Task: estimate the r²SCAN+SOC result for Mo4N4Zr (I4/m).
Answer: volume 11 Å³/atom

In the lab, unstrained PdSn4 (Ccce) shows a volume of 23.55 Å³/atom (diffraction).
Q: What does GGA-PBEsol give for PdSn4 (Ccce) ((001) in-plane biaxial strain of +1%)?
A: The volume is 24 Å³/atom.